First-principles data

Compound  Space group  Theory  Remark  Result  experimental value
Mg$_6$(NO$_3$)(OH)$_7$F$_4$  P2$_1$, no. 4  r2SCAN+rVV10  -  volume 9.5 Å³/atom  -
NaCuO2  C2/m  r2SCAN+rVV10  -  bulk modulus 78 GPa  -
RbLuF$_4$  P2$_1$/c, no. 14  r2SCAN  -  bulk modulus 31 GPa  -
MgCd$_3$Si$_4$P$_8$  C2, no. 5  HSEsol  -  net magnetic moment 0.00 μB/atom  -
LiCu2Si3P3S3  P31  r2SCAN+rVV10  -  net magnetic moment 0.00 μB/atom  -
K$_2$Mn$_4$FeAlO$_{12}$  C2/m, no. 12  r2SCAN+U  the magnetic order is undecided  net magnetic moment 0.35 μB/atom  -
CdTiO$_3$  R3c, no. 161  r2SCANh  without LO-TO splitting  highest zone-center phonon frequency 810 cm-1  CdTiO3 (R-3): highest zone-centre phonon 694 cm⁻¹ (powder, Raman spectroscopy)
W$_2$Si$_3$O$_{12}$  P2$_1$3, no. 198  r2SCAN  -  net magnetic moment 0.00 μB/atom  -
Tb$_4$As$_3$  I$\bar{4}$3d, no. 220  isotropic Eliashberg theory in r2SCAN  -  superconducting temperature by isotropic Eliashberg theory in r2SCAN 4.7 K  -
RbLu7Ga6Si2O24  C2  r2SCANh  -  theoretical band gap 4.64 eV  -
YBi$_2$O$_4$Cl  P4/mmm, no. 123  r2SCAN+rVV10  -  volume 16.4 Å³/atom  volume 16.46 Å³/atom (diffraction)
RbBiSb  C2/m, no. 12  r2SCAN  -  formation energy -0.38 eV/atom  -